Calculated properties

Task: estimate the r2SCAN meta-GGA result for rhombohedral BaSrAuZn (R3m).
Answer: electrical resistivity at 300 K 47.2 uOhm cm

Task: estimate the GGA-PBEsol result for cubic Y3AlN (Pm-3m) (ε_biax = +1.6% in the (111) plane).
Answer: electrical resistivity at 300 K 24.4 uOhm cm

Task: estimate the GGA-PBEsol result for hexagonal HfNi6Ge (P-6m2).
Answer: electrical resistivity at 300 K 28.4 uOhm cm

Task: estimate the r2SCAN meta-GGA result for TiAuZn2 (P4/mmm).
Answer: electrical resistivity at 300 K 27.7 uOhm cm

Q: What does r2SCAN meta-GGA give for tetragonal SrAu2Si2 (I4/mmm)?
A: The electrical resistivity at 300 K is 16.4 uOhm cm.

Q: What does GGA-PBEsol give for tetragonal Pd4CuGaAs (P4/mmm)?
A: The electrical resistivity at 300 K is 16.6 uOhm cm.

Task: estimate the GGA-PBEsol result for NbWO4 (P-421m).
Answer: electrical resistivity at 300 K 79.7 uOhm cm

Q: What does GGA-PBEsol give for tetragonal TiNb5Sb2 (P-4m2) (remark: doubtful)?
A: The electrical resistivity at 300 K is 123.2 uOhm cm.

Task: estimate the GGA-PBEsol result for rutile-type ruthenium dioxide (+1.12% [100]/[001] shear strain).
Answer: electrical resistivity at 300 K 39.2 uOhm cm
Measurements on unstrained RuO2 (P42/mnm) find a resistivity of 35.2 μΩ cm (295 K).

Task: estimate the GGA-PBEsol result for tetragonal SrTiPt (P4/nmm).
Answer: electrical resistivity at 300 K 29.8 uOhm cm

Task: estimate the GGA-PBEsol result for V3WRu2 (P4/mmm).
Answer: electrical resistivity at 300 K 56.1 uOhm cm

Q: What does GGA-PBEsol give for orthorhombic HfCuPtPd (Pmmm)?
A: The electrical resistivity at 300 K is 34.9 uOhm cm.

Task: estimate the GGA-PBEsol result for tetragonal YAuIn5 (P4/mmm).
Answer: electrical resistivity at 300 K 20.9 uOhm cm

Task: estimate the GGA-PBEsol result for C54 TiSi2 (Fddd) (+1.6% biaxial strain in the (100) plane).
Answer: electrical resistivity at 300 K 12.1 uOhm cm
As measured, unstrained TiSi2 (C54, Fddd) has a resistivity of 18 μΩ cm.

Q: What does GGA-PBEsol give for Ti3In (Pm-3n)?
A: The electrical resistivity at 300 K is 81.3 uOhm cm.

Q: What does GGA-PBEsol give for orthorhombic RuNiAl2 (Cmmm)?
A: The electrical resistivity at 300 K is 7.5 uOhm cm.